HSE06+D3 gives rubidium iron molybdate (P-3m1, No. 164) (remark: D3 may have made this false) a formation energy of -1.92 eV per atom.
vdW-DF2 gives Na2CdGe2Se6 (Cc, No. 9) a volume of 30.4 Å³ per atom. In experiments on Na2CdGe2Se6 (Cc), the volume is 27.11 Å³/atom (296 K, diffraction).
vdW-DF2 gives NdPO4 (P21/c) an elastic constant C33 of 177 GPa, an elastic constant C44 of 52.1 GPa and an elastic constant C66 of 48.0 GPa.
r2SCAN+rVV10 gives inverse spinel magnesium ferrite (Imma, No. 74) (remark: with HSE06's ε∞) a highest phonon at Γ with LO-TO splitting of 750 cm⁻¹.
HSE06+D3 gives Zr2InC MAX phase (P63/mmc) an elastic constant C33 of 271 GPa, an elastic constant C44 of 94.0 GPa and an elastic constant C66 of 113 GPa.
r2SCAN+D3 gives intermetallic ScNi2 (Fd-3m, No. 227) a net magnetic moment of 0.00 μB per atom.
optB86b-vdW gives neodymium gallate (Pnma, No. 62) a lattice constant a of 5.563 Å, a lattice constant b of 7.750 Å and a lattice constant c of 5.442 Å. In the lab, it shows a = 5.495, b = 7.687, c = 5.418 Å (diffraction, on the paper's own axes).
revPBE+D3 predicts that FeB-type YNi has a formation energy of -0.40 eV per atom.
DFT-PBE gives rutile iridium oxide a volume of 10.9 Å³ per atom. Experiment gives it a volume of 10.68 Å³/atom (diffraction).
r2SCANh gives 6H-B phase of Ba3NiSb2O9 a lattice constant a of 5.790 Å and a lattice constant c of 14.280 Å. Experiment gives Ba3NiSb2O9 (P63mc) a = 5.837, c = 14.392 Å (diffraction).
DFT-PBE predicts that monoclinic copper germanium sulfide has a bulk modulus of 72 GPa.
DFT-HSE06 gives pyrite-type osmium diselenide a formation energy of -0.35 eV per atom. Experimentally, it has a formation enthalpy of -120.1 kJ/mol (cubic, 298 K).